{"formula": "rhombohedral Pd3Mo", "sg": "No. 166", "xc": "MACE-MPA-0 (machine-learned potential)", "volume per atom [Å3/atom]": 15.4}
{"formula": "hexagonal Ti2Se", "sg": "No. 194", "xc": "DFT-r2SCAN", "DOS near EF (about ±0.2 eV) [states/eV per atom]": 0.658, "Hill shear modulus [GPa]": 66.63, "VRH Young's modulus [GPa]": 168.2, "elastic constant C11 [GPa]": 169.6, "elastic constant C12 [GPa]": 78.80, "elastic constant C13 [GPa]": 80.80}
{"formula": "tetragonal Mo7Nb", "sg": "No. 123", "case": "at a pressure of 20 GPa", "xc": "DFT-r2SCAN", "DOS near EF (about ±0.2 eV) [states/eV per atom]": 0.487}
{"formula": "trigonal SnGe4Si7", "sg": "No. 156", "xc": "GFN1-xTB (tight binding)", "softest optical mode frequency at q = 0 (negative if unstable) [cm^-1]": 31.09}
{"formula": "orthorhombic AuUCsS3", "sg": "No. 63", "xc": "PET-OMat-S (machine-learned potential)", "softest optical mode frequency at q = 0 (negative if unstable) [cm^-1]": 28.53}
{"formula": "trigonal Mo4Ti5", "sg": "No. 164", "case": "-2.4% isotropic strain within the (10-10) plane", "xc": "MS-B86bl", "DOS near EF (about ±0.2 eV) [states/eV per atom]": 1.116}
{"formula": "rhombohedral TaLaSn2O6", "sg": "No. 148", "xc": "SevenNet-l3i5 (machine-learned potential)", "enthalpy of formation [eV atom⁻¹]": -2.29}
{"formula": "rhombohedral Al3Ga4PAs6", "sg": "No. 160", "xc": "DFT-PBEsol", "hole conductivity effective mass (directional harmonic mean) [m0]": 0.154}
{"formula": "orthorhombic CuCoRh4Ru2", "sg": "No. 21", "xc": "DFT-PBEsol", "remark": "without LO-TO splitting", "ω_max(Γ) [cm^-1]": 261}
{"formula": "monoclinic ScInGe2O7", "sg": "No. 12", "case": "C2-type order, 67% pairs of dissimilar atoms", "xc": "DFT-r2SCAN", "D_calc [g/cc]": 4.935, "mean nearest-neighbour distance [angstrom]": 1.815, "lattice parameter a [angstrom]": 10.63, "b [angstrom]": 8.761, "c [angstrom]": 6.658, "lattice angle β of the conventional cell [degrees]": 115.1}
{"formula": "In6TeSe2S3", "sg": "P3m1", "case": "-3% uniaxial strain along [11-20]", "xc": "HSE06+D3", "calculated Eg (direct) [eV]": 0.522, "total energy per atom referenced to zero strain [meV atom⁻¹]": 5.535, "uniaxial tensile stress (negative in compression) [GPa]": -2.067}
{"formula": "tetragonal PdFeSb", "sg": "No. 129", "case": "ferromagnetic alignment", "xc": "DFT-HSE06", "DOS near EF (about ±0.4 eV) [states/eV per atom]": 0.382, "spin polarisation in the vicinity of the Fermi level [%]": -29.56, "maximum local spin moment [μ_B]": 3.276}
{"formula": "cubic BiBa2PO6", "sg": "No. 225", "xc": "DFT-PBEsol", "remark": "without LO-TO splitting", "ω_max(Γ) [cm^-1]": 735}
{"formula": "HfZr2S3Te3", "sg": "Cm", "case": "at 6 GPa", "xc": "r2SCAN+D3(BJ)", "DOS near EF (about ±0.2 eV) [states/eV per atom]": 0.168}
{"formula": "rhombohedral Mo2Hf3C2N3", "sg": "No. 160", "case": "at a pressure of 7.5 GPa", "xc": "DFT-PBEsol", "DOS near EF (about ±0.2 eV) [states/eV per atom]": 0.452}
{"formula": "rhombohedral ordered Hg0.5Zn0.5S0.5Se0.5", "sg": "No. 160", "case": "-3% isotropic strain within the (0001) plane", "xc": "DFT (LDA)", "total energy per atom referenced to zero strain [meV atom⁻¹]": 13.31, "average in-plane stress (σxx + σyy)/2 (tensile > 0) [GPa]": -3.162}
{"formula": "ZnTe", "sg": "F-43m", "xc": "MS-B86bl", "volume per atom [Å3/atom]": 29.0, "experiment": "volume = 28.08 Å³/atom (diffraction)"}
{"formula": "Ir5Ni3", "sg": "I-4m2", "case": "-1.6% biaxial strain in the (001) plane", "xc": "DFT-r2SCAN", "lattice parameter a [angstrom]": 3.652, "c [angstrom]": 15.32, "D_calc [g/cc]": 18.48, "mean nearest-neighbour distance [angstrom]": 2.584, "distance from nickel to the closest atom in its first coordination shell [angstrom]": 2.582, "longest center-to-vertex distance in the Ni coordination polyhedron [angstrom]": 2.701}
{"formula": "monoclinic Ag2Te2S", "sg": "No. 12", "xc": "PET-OMat-S (machine-learned potential)", "volume per atom [Å3/atom]": 27.9}
{"formula": "triclinic C14H10Cl4FeO2S7", "sg": "No. 2", "case": "at a pressure of 4 GPa", "xc": "r2SCAN+rVV10", "remark": "doubtful: the cell isn't fully relaxed", "maximum local spin moment [μ_B]": 3.829}
{"formula": "rock-salt VN", "sg": "Fm-3m", "xc": "DFT-HSE06", "DOS near EF (about ±0.2 eV) [states/eV per atom]": 0.608, "Fermi-surface average of vF [10⁵ m/s]": 6.215}
{"formula": "tetragonal NiCoV2Si2", "sg": "No. 115", "xc": "MACE-MPA-0 (machine-learned potential)", "Hill shear modulus [GPa]": 70.68, "VRH Young's modulus [GPa]": 188.1, "elastic constant C11 [GPa]": 282.2, "elastic constant C12 [GPa]": 127.7, "elastic constant C13 [GPa]": 145.0, "elastic constant C33 [GPa]": 267.1}
{"formula": "hexagonal SnZnTi", "sg": "No. 194", "xc": "MACE-MPA-0 (machine-learned potential)", "softest optical mode frequency at q = 0 (negative if unstable) [cm^-1]": 50.14}
{"formula": "rhombohedral CrCdF6", "sg": "No. 148", "xc": "DFT-HSE06", "calculated bandgap energy [eV]": 3.25}